DFT-r2SCAN predicts that NaAuSe (Cmme, no. 67) has a bulk modulus B of 26 GPa.
DFT-r2SCAN predicts that Sr2Pd2GeSi (P4mm) has an E_form of -0.67 eV per atom.
HLE16 gives ScNbO4 (Cmmm) (-1.6% uniaxial strain along [100]) a directionally averaged hole effective mass (harmonic mean) of 2.620 m_0.
DFT-r2SCAN predicts that TaSbO5 (Pmc21) has a density of 6.626 g/cm³, a mean NN distance of 1.932 Å, a cell parameter a of 3.830 Å, a unit cell dimension b of 12.89 Å, a c lattice constant of 3.885 Å and a mean bond length between the Sb site and its 5 nearest neighbours of 1.951 Å.
DFT-PBEsol predicts that Ti2Ag5 (I4/mmm) (+1.5% uniaxial strain along [100]) has a volume of 16.6 A^3/atom.
RPA@r2SCAN gives CdCu3O4 (R-3m) an E_form of -0.67 eV per atom.
DFT (LDA) gives PbMgSn2SeS3 (Cm) (on the lattice of PbCdSn2SeS3) (remark: doubtful) an electron effective mass of 0.30 m_0.
DFT-r2SCAN predicts that NiRh₇Pd₂ (C2, no. 5) (+0.8% biaxial strain in the (001) plane) has a total magnetic moment per atom of 0.31 μ_B/atom.
DFT-HSE06 gives Sr₂ScAuO₆ (Fm3̄m, no. 225) a computed smallest valence-to-conduction band gap at the same k-point of 3.301 eV.
PET-OMat-S (machine-learned potential) gives SrPbZn₂Cl₈ (I4̄, no. 82) a bulk modulus B of 33 GPa.
DFT-r2SCAN predicts that nickel trialuminide (Pmmm, no. 47) (+1.6% biaxial strain in the (001) plane) has a frequency of the lowest Γ-point optical mode (negative values denote imaginary frequencies) of 158.1 1/cm.
DFT-PBEsol predicts that Ru₆Cd₅P (Immm, no. 71) (at 10 GPa) has a mean density of states in a window of roughly ±0.4 eV centred on EF of 1.056 states/eV per atom and a maximum site-projected spin moment of 0.000 μB.
LAK gives Ti3S4SeTe (P3m1) a mean density of states in a window of roughly ±0.2 eV centred on EF of 0.327 states/eV per atom.
r2SCAN+rVV10 predicts that VNi (Pm3̄m, no. 221) has a volume of 12.3 A^3/atom.
DFT-r2SCAN predicts that KAu2PSe4 (I222) has an electron effective mass of 0.78 m_0.
r2SCAN+rVV10 gives TiMo₂S₆ (P3̄1m, no. 162) (on the lattice of TiSn2S6) a mean density of states in a window of roughly ±0.2 eV centred on EF of 0.482 states/eV per atom, a spin polarization ratio near the Fermi energy of 99.92 % and a maximum site-projected spin moment of 1.719 μB.
DFT-r2SCAN gives ZnNbVO₆ (Cm, no. 8) a volume of 11.6 A^3/atom.
mBEEF gives MgNi2Al (P63/mmc) a computed electronic band gap of 0.00 eV.
r2SCAN+D3(BJ) predicts that C₇H₃ClN₂O₂ (P1̄, no. 2) (at 1.5 GPa) has a distance from H to its farthest first-shell neighbor of 1.082 Å and a ΔV/V of -8.994 %.
WC predicts that Co4Ga3Pb (P4/mmm) has a total magnetic moment per atom of 0.10 μ_B/atom.
DFT-PBEsol gives Ni₆RhCo (P4/mmm, no. 123) a density of 9.803 g/cm³, a mean NN distance of 2.456 Å, a cell parameter a of 4.985 Å, a c lattice constant of 3.503 Å and a mean bond length between the Rh site and its 12 nearest neighbours of 2.508 Å.
optB88-vdW gives CdZnTe2 (R3m) (-2% biaxial strain in the (0001) plane) a frequency of the lowest Γ-point optical mode (negative values denote imaginary frequencies) of 30.28 1/cm.
PBEsol+U gives digadolinium carbide (R3̄m, no. 166) (-3% uniaxial strain along [0001], other dimensions held) a total magnetic moment per atom of 5.15 μ_B/atom. When unstrained Gd2C (anti-CdCl2-type layered rhombohedral, R-3m) is measured, the saturation moment per atom is 5.2 μB (single crystal, 2 K, vibrating sample magnetometry).
DFT-r2SCAN predicts that In₂Al₄As₅Sb (P3m1, no. 156) (+0.5% biaxial strain in the (0001) plane) has a volume of 25.9 A^3/atom.
DFT-PBEsol predicts that Na₂HgF₆ (Fm3̄m, no. 225) has an E_form of -1.59 eV per atom.
r2SCAN+D3(BJ) gives niobium pentoxide (P1̄, no. 2) (at 16 GPa) a directionally averaged hole effective mass (harmonic mean) of 1.077 m_0.
v2-sregTM predicts that VTaS4 (P2/c) has a computed electronic band gap of 0.00 eV.
SevenNet-0 (machine-learned potential) gives TaRuCoPt (Pmmm) a Voigt–Reuss–Hill shear modulus of 69.10 GPa, a Young's modulus (Voigt–Reuss–Hill average) of 189.9 GPa, an isotropic Poisson ratio (VRH) of 0.374, a longitudinal sound speed in the polycrystalline material of 4.718 km s⁻¹, a transverse sound velocity vt of the polycrystalline aggregate of 2.114 km s⁻¹ and a θD from elastic constants of 291.9 K.
PET-OMAD-S (machine-learned potential) predicts that Ag₉Al₅In (R3, no. 146) has a frequency of the lowest Γ-point optical mode (negative values denote imaginary frequencies) of -38.03 1/cm.
DFT-PBEsol predicts that La₅LuSb₆ (C2/m, no. 12) has a volume of 32.5 A^3/atom.
DFT-r2SCAN gives MnIr₂Ga₄ (R3̄m, no. 166) a bulk modulus B of 164 GPa.
DFT-r2SCAN gives RhCo₆Pt (P4/mmm, no. 123) (-4.5% biaxial strain in the (100) plane) a total magnetic moment per atom of 1.58 μ_B/atom.